{"formula": "silica (SiO2)", "sg": "#141", "case": "-1% uniaxial strain along [100]", "xc": "DFT-PBEsol", "volume per atom [Å³ per atom]": 20.0, "experiment": "unstrained SiO2 (P3121): volume 12.56 Å³/atom (diffraction)"}
{"formula": "ScGe2InTe5", "sg": "#156", "case": "on the lattice of ScGe2BiTe5", "xc": "r²SCAN+rVV10", "⟨d_NN⟩ [angstrom]": 2.918, "mean In-site bond distance (CN = 6) [angstrom]": 3.030}
{"formula": "IrCr8", "sg": "#139", "case": "-3% uniaxial strain along [001]", "xc": "DFT-r2SCAN", "a [angstrom]": 8.656, "cell length c [angstrom]": 2.757, "crystallographic density D_x [g/cm3]": 9.777, "⟨d_NN⟩ [angstrom]": 2.381, "shortest Ir–neighbor distance in the first coordination shell [angstrom]": 2.555, "largest Ir–ligand distance in the first coordination shell [angstrom]": 2.907}
{"formula": "Cu4Si", "sg": "#87", "case": "-0.5% uniaxial strain along [110]", "xc": "DFT-r2SCAN", "DOS within ~0.2 eV of E_F [states/eV per atom]": 0.246}
{"formula": "V2Y2CSi2", "sg": "#12", "xc": "PET-OMat-S (machine-learned potential)", "lowest ω_opt(Γ) (< 0 if imaginary) [1/cm]": 138.7}
{"formula": "ordered Sn0.25Si0.75", "sg": "#115", "xc": "DFT (LDA)", "remark": "doubtful: it includes the strain energy of another functional's geometry", "formation energy from the elements [eV atom⁻¹]": 0.12}
{"formula": "Mn7MgS4Se4", "sg": "#156", "xc": "DFT-r2SCAN", "remark": "not the ground state", "largest on-site spin moment [Bohr magnetons]": 4.497}
{"formula": "CdZnCs4Sb2H2", "sg": "#6", "case": "+1% uniaxial strain along [001]", "xc": "DFT-r2SCAN", "calculated smallest valence-to-conduction band gap at the same k-point [eV]": 1.564}
{"formula": "AuAlB4", "sg": "#191", "xc": "MS2", "volume per atom [Å³ per atom]": 9.4}
{"formula": "ZnPd3Y2Si4", "sg": "#115", "case": "+1% biaxial strain in the (001) plane", "xc": "DFT-PBEsol", "volume per atom [Å³ per atom]": 16.9}
{"formula": "HfAl2MgO6", "sg": "#146", "xc": "DFT-PBEsol", "volume per atom [Å³ per atom]": 9.7}
{"formula": "ScGeBiTe4", "case": "atomically thin sheet, +1.5% biaxial strain in its plane", "xc": "DFT-r2SCAN", "remark": "doubtful", "electron affinity (EA) [eV]": 5.10}
{"formula": "Sr2Ag2PSb", "sg": "P-6m2", "xc": "MACE-MPA-0 (machine-learned potential)", "lowest ω_opt(Γ) (< 0 if imaginary) [1/cm]": 48.33}
{"formula": "LaSr5N4", "sg": "#12", "case": "+0.5% biaxial strain in the (100) plane", "xc": "OFR2", "calculated energy gap [eV]": 0.00}
{"formula": "CuMo", "sg": "#166", "xc": "DFT-HSE06", "remark": "doubtful: it includes the strain energy of another functional's geometry", "formation energy from the elements [eV atom⁻¹]": 0.46}
{"formula": "Ba2ZnF6", "sg": "I4/mmm", "xc": "TPSS", "calculated smallest valence-to-conduction band gap at the same k-point [eV]": 6.306}
{"formula": "Ni2AgCu2Al5", "sg": "C2/m", "case": "-2.4% biaxial strain in the (010) plane", "xc": "DFT-r2SCAN", "DOS within ~0.2 eV of E_F [states/eV per atom]": 0.257, "average in-plane stress (tensile positive) [GPa]": -6.899}
{"formula": "NiRh4Mo3", "sg": "#35", "xc": "r²SCAN+rVV10", "formation energy from the elements [eV atom⁻¹]": -0.05}
{"formula": "Hf3IrPdIn3", "sg": "P-6", "xc": "DFT-PBEsol", "volume per atom [Å³ per atom]": 19.5}
{"formula": "InLiLa", "sg": "#194", "xc": "DFT-PBEsol", "volume per atom [Å³ per atom]": 25.0}
{"formula": "Mo4Ir2PtAg", "sg": "Pmm2", "case": "+2.25% biaxial strain in the (001) plane", "xc": "DFT-r2SCAN", "a [angstrom]": 2.815, "unit-cell edge length b [angstrom]": 4.576, "cell length c [angstrom]": 9.681, "crystallographic density D_x [g/cm3]": 14.27, "⟨d_NN⟩ [angstrom]": 2.772, "shortest Mo–neighbor distance in the first coordination shell [angstrom]": 2.735}
{"formula": "Bi4Zn2Sr2CaBa", "sg": "#8", "case": "+1.5% biaxial strain in the (001) plane", "xc": "DFT-PBEsol", "calculated energy gap [eV]": 0.00}
{"formula": "Ag3Ti2", "sg": "#63", "xc": "DFT (LDA)", "remark": "doubtful: it includes the strain energy of another functional's geometry", "formation energy from the elements [eV atom⁻¹]": 0.05}
{"formula": "NbFe2Ni8", "sg": "C2/m", "xc": "PET-OMat-S (machine-learned potential)", "bulk modulus B_0 [GPa]": 190}
{"formula": "CrMoW2N4", "sg": "#189", "xc": "PET-OMat-S (machine-learned potential)", "polycrystalline transverse sound velocity [km/s]": 3.965, "θ_D^el [K]": 615.8}
{"formula": "C14H12Cl6Si2", "sg": "#2", "case": "+0.5% biaxial strain in the (001) plane", "xc": "r²SCAN+D3(BJ)", "remark": "doubtful", "hole eff. mass (directional harmonic avg.) [m_0]": 5.006}
{"formula": "InGa3Sb3As", "sg": "R3m", "case": "-1% uniaxial strain along [11-20]", "xc": "DFT-r2SCAN", "a [angstrom]": 4.335, "cell length c [angstrom]": 42.47, "crystallographic density D_x [g/cm3]": 5.545, "⟨d_NN⟩ [angstrom]": 2.598, "shortest Ga–neighbor distance in the first coordination shell [angstrom]": 2.456, "largest Ga–ligand distance in the first coordination shell [angstrom]": 2.655}
{"formula": "TlPt2Np2", "sg": "#127", "xc": "DFT (LDA)", "remark": "not the ground state", "volume per atom [Å³ per atom]": 21.0}
{"formula": "HfHg3Se2Br6", "sg": "#14", "xc": "CAM-B3LYP", "calculated energy gap [eV]": 5.76}
{"formula": "CdPb3Te4", "sg": "#215", "xc": "SevenNet-l3i5 (machine-learned potential)", "remark": "without LO-TO splitting", "top zone-centre optical mode [1/cm]": 108}
{"formula": "Sn2YLaSb2O12", "sg": "#157", "xc": "TPSS", "electron effective mass m* [m_0]": 0.51}
{"formula": "VInCd2As4", "sg": "#82", "xc": "PET-OMat-S (machine-learned potential)", "polycrystalline shear modulus in the Voigt-Reuss-Hill approximation [GPa]": 11.99, "E_VRH [GPa]": 33.32, "elastic stiffness constant C11 [GPa]": 64.41, "elastic stiffness constant C12 [GPa]": 48.41, "elastic stiffness constant C13 [GPa]": 42.69, "elastic stiffness constant C33 [GPa]": 59.26}